First-principles data

Task: estimate the AM05 result for SrNi2GaSi [P4/nmm].
Answer: electronic density of states near the Fermi level (within about 0.4 eV) 0.684 states/eV per atom

Q: What does MS-B86bl give for fluorite-type Al$_{2}$Pt?
A: The volume per atom is 17.3 Å^3/atom.
When Al2Pt (Fm-3m) is measured, the volume is 17.20 Å³/atom (diffraction).

Q: What does SevenNet-l3i5 (machine-learned potential) give for GaNiAu$_{2}$ [I4/mmm, No. 139] (remark: doubtful: it relaxed to a cell whose proportions differ from the given one's by over 8%)?
A: The Hill shear modulus is 14.99 GPa, the Hill Young's modulus E$_{H}$ is 43.34 GPa, the C11 is 164.2 GPa, the C12 is 123.0 GPa, the C13 is 128.1 GPa and the C33 is 132.6 GPa.

Q: What does SevenNet-0 (machine-learned potential) give for YLu [P-3m1] (2 + 2 superlattice) (remark: doubtful: it relaxed to a cell whose proportions differ from the given one's by over 8%)?
A: The volume per atom is 31.2 Å^3/atom.

Q: What does DFT-PBEsol give for Hf2TaNbCr8 [P-4m2] (2 + 2 superlattice)?
A: The enthalpy of formation is -0.10 eV atom⁻¹.

Task: estimate the MACE-MPA-0 (machine-learned potential) result for Mg4Co2Zn3Cd3 [R-3m] (1 + 1 superlattice).
Answer: C44 35.91 GPa, Poisson's ratio (Hill) 0.294, aggregate compressional wave velocity V$_{P}$ 4.497 km/s, shear sound speed (polycrystalline) 2.429 km/s and elastic Debye temperature θ$_{D}$ 308.0 K

Task: estimate the HSEsol result for AlKO$_{2}$ [P6$_{3}$/mmc, No. 194].
Answer: calculated energy gap 6.19 eV

Q: What does DFT-r2SCAN give for UCaSi$_{4}$ [I$\bar{4}$m2, No. 119] (1/1 SL) (remark: doubtful: it relaxed to a cell whose proportions differ from the given one's by over 8%)?
A: The enthalpy of formation is -0.38 eV atom⁻¹.

Q: What does DFT (LDA) give for SnZnTe$_{2}$ [R$\bar{3}$m, No. 166] (1/1 SL)?
A: The electronic density of states near the Fermi level (within about 0.4 eV) is 0.307 states/eV per atom.

Task: estimate the DFT-PBEsol result for GaAlAu$_{4}$Mg$_{2}$ [P$\bar{3}$m1, No. 164] (1/1 SL).
Answer: electronic density of states near the Fermi level (within about 0.4 eV) 0.223 states/eV per atom

Q: What does MACE-MPA-0 (machine-learned potential) give for hexagonal Gd$_{2}$O$_{3}$ [P$\bar{3}$m1, No. 164]?
A: The volume per atom is 14.4 Å^3/atom.
As measured, Gd2O3 (Ia-3) has a volume of 15.70 Å³/atom (diffraction).

Task: estimate the DFT-PBEsol result for ordered Cd$_{0.5}$Hg$_{0.5}$Te [P4/nmm, No. 129] (2/2 SL).
Answer: volume per atom 27.2 Å^3/atom